Calculated properties

| Compound | Symmetry | Theory | Result | experiment |
|---|---|---|---|---|
| triclinic ReTe2Cl12 | P-1, triclinic | r²SCAN+rVV10 | maximum integrated spin magnetization within an atomic sphere 1.75 μB | - |
| rhombohedral NaAm3TaO6 | R-3c, rhombohedral | r2SCAN | maximum integrated spin magnetization within an atomic sphere 6.03 μB; ΔE (lowest non-altermagnetic order minus lowest altermagnetic order) -12 meV per magnetic atom | - |
| WCr2B4 | Immm | r2SCAN | maximum integrated spin magnetization within an atomic sphere 1.69 μB | - |
| monoclinic KCu4MgV3O13 | P21/m, monoclinic | r²SCAN+U | maximum integrated spin magnetization within an atomic sphere 0.71 μB; ΔE (lowest non-altermagnetic order minus lowest altermagnetic order) -3.2 meV per magnetic atom | - |
| tetragonal CaScBi | P4/nmm, tetragonal | r²SCAN+rVV10 | maximum integrated spin magnetization within an atomic sphere 0.65 μB | - |
| double perovskite La2CoPtO6 | - | r²SCAN+U | maximum integrated spin magnetization within an atomic sphere 2.56 μB; ΔE (lowest non-altermagnetic order minus lowest altermagnetic order) -4.5 meV per magnetic atom | ordered moment = 2.8 μB (monoclinic double perovskite, for Co, 12 K, neutron powder diffraction) |
| rhombohedral La2FeSi | R3m, rhombohedral | r²SCAN+rVV10 | maximum integrated spin magnetization within an atomic sphere 2.40 μB | - |
| C15 YbIr2 | - | r2SCAN | maximum integrated spin magnetization within an atomic sphere 0.43 μB | - |